Computed values

crystal; space group; experiment; method; heat of formation [eV per atom]
WPoOCl6; C2; -; r2SCAN+rVV10; -1.17
RbLiWO4; P63; -; r2SCAN; -2.40
TiWO5; Cmcm; -; r2SCAN; -2.67
phosphoryl nitride; P1, #1; PON (alloy, I-42d): formation enthalpy = -371.7 kJ/mol (298 K, high-temperature solution calorimetry in sodium molybdate melt); r2SCAN; -1.27
InCl3; P63/mmc; InCl3 (C2/m): formation enthalpy = -537 kJ/mol (298 K); rev-vdW-DF2; -1.12
Rb₂Cu₂TiSe₄; Ibam, #72; -; r2SCAN+rVV10; -1.08
UIr₃B₂; P6/mmm, #191; -; r2SCAN; -0.61
CaYAgS3; R3m; -; r2SCAN; -1.84
Zr₄H₅; P4̄2m, #111; -; r2SCAN; -0.53
Zr2Nb3; I4/mmm; -; PBE; 0.09
double perovskite Ba₂ScNbO₆; -; -; r2SCAN; -3.42
Ba6Sn2Bi; P-62m; -; r2SCAN; -0.78
PbYO₂Cl; I4mm, #107; -; r2SCAN; -2.54
PbSnI₂; R3̄m, #166; -; r2SCAN+rVV10; -0.17
AcCrS3; Imma; -; r2SCAN+rVV10; -1.78
KIO3; Cm; KIO3 (P1): formation enthalpy = -126.1 kcal/mol; r2SCAN; -0.99
RuOsGe₃; P4̄c2, #116; -; r2SCAN+rVV10; -0.20
zinc orthosilicate; I4̄, #82; Zn2SiO4 (R-3): formation enthalpy = -1643.1 kJ/mol (298 K); r2SCAN; -2.19
rock-salt strontium monosulfide; Fm3̄m, #225; formation enthalpy = -108.1 kcal/mol (NaCl type); r2SCAN; -2.48
LiCaAl₂; R3̄m, #166; -; r2SCAN; -0.25
Tl4Al3Ge3O12Cl; P3; -; r2SCAN; -2.04
LiMoAsO₆; R3, #146; -; r2SCAN; -1.75
ordered Hg₀.₅Cd₀.₅O; R3̄m, #166; -; r2SCAN+rVV10; -0.89
K2RhP2; Cmcm; -; r2SCAN+rVV10; -0.40
MoCoNi₂; I4/mmm, #139; -; PBEsol; -0.07
MgBeW2N4; R3m; -; B3LYP; -0.85
Cu₃VTe₃Se; R3m, #160; -; r2SCAN; -0.37
4H-cadmium diiodide; -; CdI2 (hexagonal): formation enthalpy = -203.3 kJ/mol (298 K); HSE06+D3; -0.68
NaMgHgBi; F-43m; -; r2SCAN; -0.33
KAcPo₂; P4/mmm, #123; -; r2SCAN+rVV10; -1.36
SrPaN₂; R3̄m, #166; -; r2SCAN; -1.54
ZrReH₆; R3m, #160; -; r2SCAN; -0.08